First-principles data

At the HSE06 level, Ba7Pb(O2)8 (I4/mmm) shows a calculated band gap of 3.97 eV.
At the HSE06 level, Li2TiSnO2(AsO4)2 (P21/m) shows a calculated band gap of 4.74 eV.
At the HSE06 level, PtSnO₄ (#62) shows a calculated band gap of 3.14 eV.
According to HSE06, NaSn₂I₃Br₂ (#63) has a calculated band gap of 1.90 eV.
According to HSE06, GaTi₄Se₄S₄ (#216) has a calculated band gap of 0.93 eV.
At the HSE06 level, NaAg3O4 (Pm-3n) shows a calculated band gap of 0.00 eV.
At the DD-r2SCANH with spin-orbit coupling level, Tl4TiS4 (P21/c) shows a calculated band gap of 3.01 eV.
According to r2SCAN+U, W(AsO₃)(AsO₄) (#147) has a calculated band gap of 2.48 eV.
At the G0W0 with spin-orbit coupling level, Sn₂SeS (#26) shows a calculated band gap of 1.09 eV.
At the r2SCAN+rVV10 level, Fe3Se7 (P21/c) (no spin) shows a calculated band gap of 0.00 eV.
At the HSE06 level, K2H2C(OH)2 (P-1) shows a calculated band gap of 4.89 eV.
At the HSE06 level, CaAl2SiN4 (P21) shows a calculated band gap of 3.68 eV.
According to HSE06, Cu2MgTiO4 (C2/m) has a calculated band gap of 2.18 eV.
At the HSE06 level, Ag₆Re₂O₈TeSe (#4) shows a calculated band gap of 1.96 eV.
At the r2SCAN+rVV10 level, CsTi₈Sb₉ (#187) shows a calculated band gap of 0.00 eV.
At the r2SCAN level, Pt₅Cd₂AlSi₇ (#160) shows a calculated band gap of 0.00 eV.
At the HSE06 level, LiAgZnSiO₄ (#7) shows a calculated band gap of 3.09 eV.
At the r2SCAN level, Ti₂RuBe (#123) shows a calculated band gap of 0.00 eV.
At the HSE06 level, Ba₂B₄Se₁₃ (#14) shows a calculated band gap of 2.31 eV.
At the r2SCAN+rVV10 level, GeI₂ (#176) shows a calculated band gap of 0.67 eV. In the lab, GeI2 (P-3m1) shows a band gap of 2.59 eV (optical measurement).
According to r2SCAN, wurtzite SiC has a calculated band gap of 2.66 eV. As measured, it has a band gap of 3.3 eV (2H).
According to HSE06, RaGe₂O₅ (#2) has a calculated band gap of 4.58 eV.
According to DD-RSH-CAM with spin-orbit coupling, HgGaF₅ (#15) has a calculated band gap of 7.63 eV.
According to HSE06, CsKSn2O3 (R-3m) has a calculated band gap of 1.63 eV.
At the r2SCAN level, HfTi₃Ru₄ (#229) shows a calculated band gap of 0.00 eV.
According to G0W0 with spin-orbit coupling, Cd₃BeO₄ (#218) has a calculated band gap of 1.53 eV.
According to r2SCAN, SmIrIn (Pnma) (remark: 4f levels left out) has a calculated band gap of 0.00 eV.
At the an optimally tuned hybrid with spin-orbit coupling level, BiSc₂SbO₈ (#44) shows a calculated band gap of 2.47 eV.
According to HSE06, Ba₂Sr₂Ca₂H₇Cl₄F (#25) has a calculated band gap of 3.02 eV.
According to r2SCAN+rVV10, Mg4Se3S (I-42m) has a calculated band gap of 3.42 eV.
According to r2SCAN+rVV10, Hg₂(S₂)(SO₄) (#5) has a calculated band gap of 1.85 eV.
At the r2SCAN level, Zr₄N₅ (#12) (nonmagnetic calculation) shows a calculated band gap of 0.00 eV.